r²SCAN run on AuNiMoTi (P4mm, no. 99) finished: calculated E_gap = 0.0 eV
RS-DDH run on CaB₂SiO₆ (R3̄, no. 148) finished: calculated E_gap = 9.4 eV
GGA-PBEsol run on Ga₂Ag₂S₃Te (C2, no. 5), +1.5% (010) biaxial strain finished: calculated minimum direct energy gap = 0.706 eV
rVV10 run on GeSn2S2Se4 (P3m1) (remark: without LO-TO splitting) finished: maximum zone-center phonon frequency (no LO-TO splitting) = 309 1/cm
r²SCAN run on ZnPbS₂ (Pmn2₁, no. 31) (remark: without LO-TO splitting) finished: maximum zone-center phonon frequency (no LO-TO splitting) = 335 1/cm
MACE-MPA-0 (machine-learned potential) run on In₄P₃As (R3̄m, no. 166) finished: G_Hill = 32.64 GPa, Young's modulus (Voigt–Reuss–Hill average) = 85.46 GPa, elastic constant C11 = 117.4 GPa, elastic constant C12 = 52.15 GPa, elastic constant C13 = 56.19 GPa, elastic constant C33 = 107.5 GPa
PBEsol+U run on MnVCs₂F₆ (Fm3̄m, no. 225) (remark: without LO-TO splitting) finished: maximum zone-center phonon frequency (no LO-TO splitting) = 448 1/cm
PET-OMat-S (machine-learned potential) run on Zr4TiGa (P4/mmm) (remark: without LO-TO splitting) finished: maximum zone-center phonon frequency (no LO-TO splitting) = 211 1/cm
r²SCAN+rVV10 run on CuNiZr₄ (I422, no. 97) finished: formation energy per atom = -0.2 eV per atom
HSE run on Sc2S3 (C2/m) finished: average volume per atom = 21 A^3/atom
LDA run on CaF2-type cobalt disilicide finished: average volume per atom = 12 A^3/atom [observed: volume = 12.87 Å³/atom (diffraction)]
LDA run on delafossite CuScO₂ (R3̄m, no. 166) finished: formation energy per atom = -2.6 eV per atom
r²SCAN+D3(BJ)+SOC run on Ru₆TaW (P6̄m2, no. 187) finished: near-Fermi-level density of states (DOS, window half-width ≈ 0.2 eV) = 1.233 states/eV per atom
MACE-MPA-0 (machine-learned potential) run on Nb6V (C2/m) finished: formation energy per atom = 0.0 eV per atom
GGA-PBEsol run on Mg₅HgCdS₇ (R3m, no. 160) finished: elastic constant C13 = 40.57 GPa, elastic constant C33 = 91.99 GPa, elastic constant C44 = 15.25 GPa, ν_VRH = 0.364, longitudinal wave velocity of the polycrystalline aggregate = 4.927 km s⁻¹, polycrystalline shear wave velocity = 2.278 km s⁻¹
HSE run on In₅P₃AsSb (Cm, no. 8), +1.5% (001) biaxial strain finished: calculated minimum direct energy gap = 0.560 eV